{"compound": "Hf₂Al", "space_group": "No. 140", "method": "r²SCAN", "surface energy γ of the lowest-energy face in its most stable termination [J m-2]": 1.92}
{"compound": "Sc2O", "space_group": "I41/amd", "method": "r²SCAN", "heat of formation [eV atom⁻¹]": -2.14}
{"compound": "PtTe2", "space_group": "P-3m1", "method": "r²SCAN", "V/N [Å³ per atom]": 26.1, "experimental value": "volume 24.43 Å³/atom (diffraction)"}
{"compound": "K₂AuI", "space_group": "No. 141", "method": "r2SCAN+rVV10", "net magnetic moment μ [Bohr magnetons per atom]": 0.00}
{"compound": "Hf₃Zn₃O(110) surface", "space_group": "No. 227", "method": "r2SCAN+rVV10", "E_surf [J m-2]": 2.04}
{"compound": "BaLa2(Te3O8)(TeO3)2", "space_group": "C2/c", "method": "r²SCAN", "net magnetic moment μ [Bohr magnetons per atom]": 0.00}
{"compound": "BaPdGe₃", "space_group": "No. 107", "method": "r²SCAN", "heat of formation [eV atom⁻¹]": -0.59}
{"compound": "CuHgInTe₃", "space_group": "No. 8", "method": "r2SCAN+rVV10", "net magnetic moment μ [Bohr magnetons per atom]": 0.00}